formula & space group & case & functional & remark & result & expt. \\
\hline
ZnMgO$_2$ & P3m1 & - & HSE06@PBE & - & computed band gap 3.58 eV & Mg0.5Zn0.5O (alloy): band gap = 4.5 eV (film, metastable solid solution) \\
YNi2B2C & I4/mmm & at 3 GPa & GGA-PBE & - & unit cell dimension a 3.527 Å; unit cell dimension c 10.34 Å; volumetric mass density 6.193 g/cc; average nearest-neighbor distance 1.853 Å; minimum distance from B to its nearest neighbors 1.491 Å; longest B–X distance (X = first-shell neighbor) 1.491 Å & YNi2B2C (I4/mmm) at ambient pressure: a = 3.533 Å (diffraction) \\
ReAuO$_4$ & I4$_1$/a & - & PBEsol+U & doubtful & directionally averaged hole effective mass (harmonic mean) 1.537 mₑ & - \\
Al$_2$YScN$_4$ & Pm & - & PET-OMat-S (machine-learned potential) & - & lowest zone-center optical phonon frequency (negative if imaginary) 127.5 cm-1 & - \\
RbCs3BrICl2 & P4/mmm & - & PET-OMat-S (machine-learned potential) & - & mean atomic volume 49.1 A^3/atom & - \\
W$_2$NbTa & P2/m & -3% uniaxial strain along [010] & GGA-PBE & - & mean atomic volume 16.8 A^3/atom & - \\
ZrN & P6$_3$/mmc & - & GGA-PBEsol & - & DOS within ~0.2 eV of E$_F$ 0.348 states/eV per atom; average v$_F$ 5.640 10⁵ m/s & - \\
w-BN & P63mc & - & optB88-vdW & - & electron effective mass 0.43 mₑ & - \\
Ba2TiSnO6 & P4/mmm & +2% uniaxial strain along [001], other dimensions held & HSE & - & computed band gap 3.70 eV & - \\
orthorhombic perovskite TiBaO$_3$ & - & +3% biaxial strain in the (001) plane & PBE0 & - & computed E$_g$ (direct) 4.614 eV & unstrained TiBaO3 (P4mm): smallest direct gap = 3.05 eV (298 K, optical absorption) \\
δ-TiH2 & Fm-3m & at 9 GPa & LDA & - & mean atomic volume 6.5 A^3/atom & TiH2 (Fm-3m) at ambient pressure: volume = 7.42 Å³/atom (diffraction) \\
WHfN$_2$ & P$\bar{6}$m2 & - & SevenNet-0 (machine-learned potential) & without LO-TO splitting & top zone-centre optical mode 711 cm-1 & - \\
Pb2ZrNbO6 & P4/mmm & +2% uniaxial strain along [001] & GGA-PBEsol & - & DOS within ~0.2 eV of E$_F$ 0.331 states/eV per atom; strain energy per atom 4.333 meV per atom; uniaxial stress σ (positive in tension) 5.063 GPa & - \\
Cr$_3$Ge & Pm$\bar{3}$m & -1.5% biaxial strain in the (111) plane & GGA-PBEsol & - & computed band gap 0.00 eV & unstrained Cr3Ge (A15, Pm-3n): band gap = 0 eV (a metal, no gap) \\
Pb$_4$AuRh & I422 & -1% biaxial strain in the (001) plane & PET-OMat-S (machine-learned potential) & - & mean atomic volume 24.5 A^3/atom & - \\
Ga5AlN6 & P3m1 & - & GGA-PBEsol & - & volumetric mass density 5.672 g/cc; average nearest-neighbor distance 1.931 Å; unit cell dimension a 3.170 Å; unit cell dimension c 15.46 Å; mean distance between the gallium site and the 4 closest atoms 1.944 Å & - \\